formula  space group  case  experiment  functional  remark  result
C6H6O7  P212121  at 1.5 GPa  -  r2SCAN+rVV10  doubtful  hole conductivity effective mass (directional harmonic mean) 7.617 m₀
AgAuCu2In8  No. 139  -  -  MS-PBEl  -  formation energy -0.11 eV atom⁻¹
PbSn2S3  No. 164  -  -  DFT-r2SCAN  without LO-TO splitting  highest Γ-point phonon frequency 235 1/cm
S  No. 58  -  S (Fddd): band gap = 2.65 eV (298 K)  r2SCAN+D4  -  computed energy band gap 2.36 eV
C6H11AuCl2S3  No. 19  uniaxially strained by +2% along [001]  unstrained C6H11AuCl2S3 (P212121): volume = 12.50 Å³/atom (173 K, diffraction)  HSE06+D3  -  V/N 12.7 A^3/atom
Hf2Sn2S5Se3  No. 156  -  -  HSE06+D3  -  lattice parameter a 3.683 Å; unit cell dimension c 24.69 Å; density 5.678 g/cm³; mean NN distance 2.580 Å
Al2SeSCl2  No. 6  -  -  HSE06+D3  -  lattice parameter a 6.409 Å; unit-cell parameter b 3.702 Å; unit cell dimension c 6.407 Å; density 2.577 g/cm³; mean NN distance 2.171 Å; ∠(a, c) of the conventional cell 90.00 degrees
SrPd3B  Imma  -  -  MACE-MPA-0 (machine-learned potential)  -  bulk modulus 69 GPa
Hf2FeCo6  C2/m  +3% biaxial strain in the (010) plane, other dimensions held  -  DFT-r2SCAN  -  magnetic moment 1.21 μB per atom
Mg4Zr4Pd7Pt  No. 8  -  -  DFT-PBEsol  -  V/N 17.5 A^3/atom
monoclinic fergusonite LuNbO4  -  uniaxially strained by +1% along [010]  LuNbO4 (C2/c): a = 6.981, b = 10.827, c = 5.041 Å (single crystal, single-crystal X-ray diffraction, on the paper's own axes)  DFT-HSE06  -  lattice parameter a 6.970 Å; unit-cell parameter b 10.97 Å; unit cell dimension c 5.029 Å; density 7.683 g/cm³; mean NN distance 1.936 Å; shortest bond length from O to its first coordination sphere 1.843 Å
ZnSiO3  No. 161  -  ZnSiO3 (C2/c): volume = 11.05 Å³/atom (diffraction)  DFT-PBEsol  -  V/N 8.4 A^3/atom